According to DFT (PBEsol), Ga$_2$Cu$_8$ScGd in P$\bar{4}$m2 has a volume per atom of 14.0 Å3/atom. At the PET-MAD-S 1.6 (machine-learned potential) level, Pb$_2$AlHf$_5$ in I4/mcm shows a volume per atom of 21.5 Å3/atom. At the PET-OMat-S (machine-learned potential) level, Pt2Ag in P2/m shows a volume per atom of 16.2 Å3/atom. At the EAM (force field) level, CuFeZr$_3$ in C2/m (remark: doubtful: it relaxed to a cell whose proportions differ from the given one's by over 8%) shows a volume per atom of 17.7 Å3/atom. At the DFT (r2SCAN) level, Ti5Re3 in Pmm2 shows a volume per atom of 15.7 Å3/atom. At the GFN1-xTB (tight binding) level, Si$_4$CSn$_3$ in Pmm2 shows a volume per atom of 21.4 Å3/atom. At the DFT (r2SCAN) level, Pd6ZnIn5 in C2/m shows a volume per atom of 16.9 Å3/atom. At the MEAM (force field) level, PtCu in I41/amd shows a volume per atom of 13.6 Å3/atom. At the PET-OMat-S (machine-learned potential) level, MnTiHfBa$_3$O$_9$ in P3m1 shows a volume per atom of 13.4 Å3/atom. At the DFT (PBEsol) level, AlSc$_2$Y$_3$N$_6$ in C2/m shows a volume per atom of 12.3 Å3/atom. At the CHGNet 0.3.0 (machine-learned potential) level, InIrO$_4$ in P2$_1$/c shows a volume per atom of 12.1 Å3/atom. At the PET-OMat-S (machine-learned potential) level, CoSbO$_4$ in C2/c shows a volume per atom of 13.4 Å3/atom. According to DFT (PBEsol), AlGa$_2$AsSe$_3$ in Cm has a volume per atom of 24.0 Å3/atom. At the PET-OMat-S (machine-learned potential) level, FeCoSb4 in P2/m shows a volume per atom of 20.4 Å3/atom. At the MACE-MPA-0 (machine-learned potential) level, Pt$_2$Ni$_3$U in Imm2 shows a volume per atom of 15.3 Å3/atom. According to DFT (PBEsol), RuPtNi2 in P4/mmm has a volume per atom of 12.3 Å3/atom. At the DFT (PBEsol) level, Heusler MgNi2In in Fm-3m shows a volume per atom of 14.2 Å3/atom. At the DFT (PBEsol) level, BiPd$_6$Y in P4/mmm shows a volume per atom of 16.7 Å3/atom. According to DFT (r2SCAN), ordered TaSi$_{1.5}$Ge$_{0.5}$ in Amm2 has a volume per atom of 14.9 Å3/atom. According to DFT (PBEsol), Zr$_2$O in P4$_2$/mnm has a volume per atom of 15.6 Å3/atom. At the r2SCAN+D3(BJ) level, PtSn$_2$VS$_8$ in Cm shows a volume per atom of 21.0 Å3/atom. According to DFT (r2SCAN), Na$_3$H$_2$I in Immm has a volume per atom of 20.3 Å3/atom. At the PET-OMat-S+D3(BJ) (machine-learned potential) level, ordered In$_{0.5}$Ga$_{1.5}$S$_3$ in P1 shows a volume per atom of 22.3 Å3/atom. At the DFT (LDA) level, delafossite silver aluminum oxide in R$\bar{3}$m shows a volume per atom of 10.7 Å3/atom. Experiment gives AgAlO2 (P63/mmc) a volume of 11.09 Å³/atom (diffraction). According to DFT (PBEsol), SnPdRhHf in F$\bar{4}$3m has a volume per atom of 17.0 Å3/atom. According to DFT (r2SCAN), MgPtSn in P-62m has a volume per atom of 19.2 Å3/atom. At the hybrid DFT (HSE06) level, Na$_4$Rb$_2$Cs$_2$SeS$_3$ in I4mm shows a volume per atom of 30.1 Å3/atom. According to PET-OMAD-S (machine-learned potential), Ta$_4$CS$_5$ in C2/m has a volume per atom of 16.5 Å3/atom. At the DFT (PBEsol) level, MgAg2Cu in Fm-3m shows a volume per atom of 15.6 Å3/atom. At the DFT (r2SCAN) level, InGaAlAsSb2 in P1 shows a volume per atom of 28.8 Å3/atom. At the DFT (r2SCAN) level, InB3N4 in P3m1 shows a volume per atom of 8.0 Å3/atom. At the DFT (PBEsol) level, CdMgO2 in P1 shows a volume per atom of 13.8 Å3/atom.